Q: What does DFT-PBE give for ScAl4BN6 (P3m1)?
A: The calculated band gap is 2.4 eV.

Task: estimate the DFT-PBE result for Zr<sub>4</sub>Nb<sub>2</sub>CN<sub>5</sub> (Pm).
Answer: calculated band gap 0.0 eV

Q: What does PBE+D3 give for intermetallic AuIn (Pm-3m)?
A: The calculated band gap is 0.0 eV.
As measured, AuIn (phase not stated) has a band gap of 0 eV (a metal, no gap).

Task: estimate the PBE+D3(BJ) result for B<sub>4</sub>Sb<sub>2</sub>AsP (P-42m).
Answer: calculated band gap 0.8 eV

Q: What does optB86b-vdW give for NbMoSe<sub>3</sub>S (P3m1)?
A: The calculated band gap is 0.0 eV.

Q: What does HSE06@PBE give for ordered In<sub>0.25</sub>Ga<sub>0.75</sub>Se<sub>0.75</sub>S<sub>0.25</sub> (P3m1) (at 2 GPa)?
A: The calculated band gap is 1.4 eV.

Task: estimate the DFT-PBE result for lithium cobalt manganese oxide (Li<sub>2</sub>CoMn<sub>3</sub>O<sub>8</sub>) (R-3m) (+1% uniaxial strain along [11-20]).
Answer: calculated band gap 0.0 eV

Q: What does PBE0@PBE give for orthorhombic CsPbCl<sub>3</sub> (Pnma) (on the lattice of CsPbBr3)?
A: The calculated band gap is 4.9 eV.

Q: What does GW (G0W0@LDA) give for CsPbClBr<sub>2</sub> (P4/mmm) (at 2 GPa)?
A: The calculated band gap is 2.5 eV.
Measurements on CsPbClBr2 (alloy, Pnma) at ambient pressure find a band gap of 2.59 eV.

Task: estimate the LDA (VWN) result for Sb<sub>2</sub>S<sub>3</sub> (C2/m).
Answer: calculated band gap 0.7 eV
Experimentally, Sb2S3 (stibnite, Pnma) has a band gap of 1.72 eV.

Task: estimate the hybrid DFT (HSE06) result for cesium gold oxide (CsAu<sub>3</sub>O<sub>2</sub>) (P-3m1).
Answer: calculated band gap 3.1 eV

Q: What does mBJ give for ordered SnS<sub>0.5</sub>Se<sub>1.5</sub> (P3m1) (-2.25% biaxial strain in the (0001) plane)?
A: The calculated band gap is 1.0 eV.

Q: What does GW (G0W0@PBE) give for rock-salt SrSe (Fm-3m) (+2.4% uniaxial strain along [001], other dimensions held)?
A: The calculated band gap is 3.5 eV.
Measurements on unstrained SrSe (NaCl type, Fm-3m) find a band gap of 3.81 eV (single crystal, 2 K, indirect, X conduction band to Γ valence band).

Task: estimate the HSEsol result for silver chromium zirconium selenide (AgCrZrSe<sub>4</sub>) (P2/m).
Answer: calculated band gap 0.6 eV

Task: estimate the AM05 result for β1-Ni<sub>3</sub>Si (+2% biaxial strain in the (001) plane).
Answer: calculated band gap 0.0 eV
Experiment gives unstrained Ni3Si (Pm-3m) a band gap of 0 eV (metallic, no gap).

Q: What does DFT (r2SCAN) give for GeZr<sub>3</sub>O<sub>8</sub> (C222) (on the lattice of HfZr3O8)?
A: The calculated band gap is 3.9 eV.